Calculated properties

[PBEsol] orthorhombic Al4 Ni1 Ti1 (Amm2): bulk modulus B = 121 GPa
[AM05] tetragonal In1 Rh2 Zn1 (P4/mmm): volume per atom = 14.7 Å^3/atom
[EAM (force field)] orthorhombic Ag8 Cu1 Ni1 (Cmmm), (001) in-plane biaxial strain of +1.5%: volume per atom = 16.3 Å^3/atom
[PBEsol] orthorhombic Mn2 Ni1 Rh3 Sc2 (Fmmm): volume per atom = 14.4 Å^3/atom
[r²SCAN+D3(BJ)] orthorhombic Cl1 Cu1 S2 (C222₁): ρ_calc = 3.062 g/cm3, average nearest-neighbour interatomic distance = 2.094 Å, lattice constant a = 7.957 Å, unit-cell edge length b = 11.00 Å, c lattice constant = 4.043 Å, average distance d_avg from Cu to the 4 nearest atoms = 2.267 Å
[PET-OMAD-S (machine-learned potential)] rhombohedral Cd1 Hg2 Se5 Zn2 (R3m): Voigt–Reuss–Hill shear modulus = 17.80 GPa, aggregate Young's modulus Y (VRH) = 48.11 GPa, C11 = 79.51 GPa, C12 = 39.54 GPa, C13 = 38.72 GPa, C33 = 95.50 GPa
[HSE06] hexagonal C1 Ge1 Sn2 (P6₃mc), (10-10) in-plane biaxial strain of -2.4%: calculated E_gap = 0.00 eV
[PBEsol] tetragonal zinc telluride (I4/m) (remark: doubtful): orientationally averaged electronic relative permittivity εr,∞ = 7.439, polarization-averaged long-wavelength refractive index = 2.727; vs experimental value: ZnTe (cubic, F-43m): electronic permittivity 7.3 (300 K); ZnTe (cubic, point group -43m, F-43m): refractive index 3.01 (single crystal, at 616 nm)
[optB88-vdW] rhombohedral Ca2 Cl1 P1 (R-3m): calculated E_gap = 1.73 eV
[PET-MAD-S 1.6 (machine-learned potential)] monoclinic C2 Ge1 Si2 Sn5 (Cm): bulk modulus B = 76 GPa
[TASK] Ag2InGaTe4 (I-4), at 4 GPa: calculated minimum vertical band gap = 1.333 eV; vs experimental value: AgGa0.5In0.5Te2 (alloy, I-42d): band gap 1.16 eV (film, 295 K, optical absorption edge)
[r2SCAN] B8 magnesium telluride, (0001) in-plane biaxial strain of +1.5%: static dielectric constant = 19.7; vs experimental value: unstrained MgTe (β, wurtzite, P63mc): static permittivity 6.1